Simulation summary

Calculations on C₁₀H₁₂P₂O₄ (P1̄) (at p = 1 GPa) with HSE06+D3 yield a me* of 1.38 mₑ.
In experiments on SiO2 (amorphous), the electron mass is 0.5 m_e (film, tunnelling effective mass, thermally grown thin oxide, Fowler-Nordheim tunnelling). With PBEsol, we obtain for SiO2 (I41/amd) a me* of 0.42 mₑ.
Calculations on a sheet of Sn2SeTe (+2% biaxial strain in its plane) with r2SCAN yield a me* of 0.20 mₑ.
Calculations on MgK2SnS4 (P-42m) with PBEsol yield a me* of 0.34 mₑ.
Calculations on Na₂AlH₅ (sodium aluminum hydride) (P4/mmm) (+3.6% biaxial strain in (110), no Poisson relaxation) with PBEsol yield a me* of 0.44 mₑ.
Calculations on NaInCr₂O₈ (sodium indium chromium oxide) (C2/m) with PBEsol yield a me* of 2.16 mₑ.
With PBEsol, we obtain for Al₃B₂N₆Y (P3m1) (at p = 10 GPa) (remark: doubtful) a me* of 1.69 mₑ.
With PBEsol, we obtain for BaLaNiO₆Sb (Cm) (at p = 2 GPa) (remark: doubtful) a me* of 1.67 mₑ.
Calculations on CdSn₃O₄ (cadmium tin oxide) (I4mm) with LDA yield a me* of 0.66 mₑ.
With PBEsol, we obtain for LuScTa2O8 (P2) (+1.5% biaxial strain in the (100) plane) a me* of 1.74 mₑ.
Calculations on BiIn₂YTe₆ (bismuth indium yttrium telluride) (Cm) with r2SCAN+D3(BJ) yield a me* of 0.30 mₑ.
With r2SCAN, we obtain for LaYAl₂O₆ (lanthanum yttrium aluminum oxide) (P3̄m1) a me* of 0.41 mₑ.
In the lab, ZnTe (F-43m) shows an electron mass of 0.13 m_e. Calculations on wurtzite ZnTe (P63mc) with HSE06 yield a me* of 0.12 mₑ.
Calculations on bismuth disulfide (C2/m) (at p = 2 GPa) with PBEsol yield a me* of 0.31 mₑ.
Calculations on LiLaTe₂ (lithium lanthanum telluride) (R3̄m) with AM05 yield a me* of 0.38 mₑ.
With vdW-DF2, we obtain for FGaS (P3m1) (at p = 2 GPa) a me* of 0.28 mₑ.
Calculations on CsRbK₄Cl₆ (cesium rubidium potassium chloride) (C2/m) with PBEsol yield a me* of 0.43 mₑ.
Calculations on CdSe₃Te₂Zn₄ (Cm) with PBEsol yield a me* of 0.08 mₑ.
With mBJ, we obtain for skippenite (Bi₂Se₂Te) a me* of 0.18 mₑ.
Calculations on BaAu₂O₂ (barium gold oxide) (I4₁/amd) with PBEsol yield a me* of 0.32 mₑ.
With PBEsol, we obtain for Tl₂SnF₆ (thallium tin fluoride) (Fm3̄m) a me* of 0.66 mₑ.
Calculations on tristrontium tungstate (C2/m) with HSE06 yield a me* of 0.92 mₑ.
With LDA, we obtain for Al₃AsN₂ (Cmc2₁) (+0.75% equibiaxial strain in (001)) a me* of 0.34 mₑ.
Calculations on Ag₃KLiNaP₂ (R3m) with LDA (remark: doubtful) yield a me* of 0.30 mₑ.